Calculations on SMoO₆ (P42₁2) with PBEsol (remark: doubtful: it includes the strain energy of another functional's geometry) yield an energy of formation of -1.18 eV per atom.
With EAM (force field), we obtain for CoPt₂Cu₂ (R3m) (+1.5% uniaxial strain along [11-20]) an energy relative to the unstrained cell of 1.122 meV/atom and a uniaxial stress, positive in tension of 1.887 GPa.
Calculations on NiSbTe₄ (P2/m) (-0.8% uniaxial strain along [100]) with PBE+D3(BJ) yield a density of states within about 0.2 eV of the Fermi level of 0.594 states/eV per atom.
Calculations on Sr₂HfSnO₆ (P4/mmm) (at 3 GPa) with PBE yield a lattice constant a of 4.109 Å, a lattice constant c of 8.160 Å, a density of 6.852 g/cm³, a mean distance to the nearest neighbour of 2.212 Å, a shortest distance from Hf to its first shell of neighbours of 2.048 Å and a longest distance from Hf to its first shell of neighbours of 2.054 Å.
Calculations on a sheet of CoBr2 with MS2 yield a largest spin moment on one atom of 2.486 μB.
As measured, AlAs (F-43m) has a volume of 22.67 Å³/atom (diffraction). Calculations on AlAs (Cmcm) with PBE (remark: doubtful) yield a volume of 18.8 Å³ per atom.
With PET-OMAD-S (machine-learned potential), we obtain for CsRbAu₂ (Fm3̄m) a longitudinal speed of sound in a polycrystal of 1.908 km/s, a transverse speed of sound in a polycrystal of 1.055 km/s and an elastic Debye temperature of 107.5 K.
When unstrained InGaP2 (alloy, F-43m) is measured, the highest zone-centre phonon is 372 cm⁻¹ (infrared transmission). Calculations on InGaP₂ (P3m1) (on the lattice of InGaAs2) with MACE-MPA-0 (machine-learned potential) (remark: without LO-TO splitting) yield a top optical phonon of 294 cm⁻¹.